Calculated properties

1. ZrTa2NbB4 in Pmm2: r²SCAN formation energy -0.8 eV/atom
2. ordered Cd0.8Hg0.2Te in I-4m2: PET-OMat-S (machine-learned potential) formation energy -0.4 eV/atom
3. BI3 in P63/m, at 4 GPa: PET-OMat-S+D3(BJ) (machine-learned potential) volume 30 Å³/atom [measured: BI3 (P63/m) at ambient pressure: volume = 38.96 Å³/atom (diffraction)]
4. NbTa2W3 in P-3m1: r²SCAN computed band-gap energy 0.0 eV
5. LaCoH6 in R-3m: PBEsol+DMFT largest paramagnetic-state d-shell local moment at long times 0.035 Bohr magnetons, highest instantaneous on-site magnetic moment of the d electrons 1.231 Bohr magnetons
6. CaCd2Zn2Te5 in R3m: r²SCAN formation energy -0.7 eV/atom
7. zinc-blende MgSe in F-43m, -1.2% biaxial strain in the (001) plane: GGA-PBEsol softest optical mode frequency at q = 0 (negative if unstable) 272.3 cm⁻¹, isotropic average of the lattice thermal conductivity tensor at 300 K 17.62 W m⁻¹ K⁻¹, lattice thermal conductivity perpendicular to the c axis at 300 K 17.48 W m⁻¹ K⁻¹, lattice thermal conductivity in the c direction at 300 K 17.89 W m⁻¹ K⁻¹, average κ_L at 300 K (isotopically pure) 18.81 W m⁻¹ K⁻¹
8. PdCu7 in Fm-3m: DFT-LDA formation energy 0.0 eV/atom
9. ordered InAl0.5Ga0.5O3 in Cm: rVV10 incompressibility 73 GPa
10. YZn2Ge in P4/mmm, (001) plane strained biaxially by +2.4%: r²SCAN softest optical mode frequency at q = 0 (negative if unstable) 34.33 cm⁻¹
11. Al6Si5 in R-3c: r²SCAN reciprocal of the direction-averaged inverse hole effective mass 0.355 m0
12. Cu5Al in F-43m: r2SCAN+SOC volume 12 Å³/atom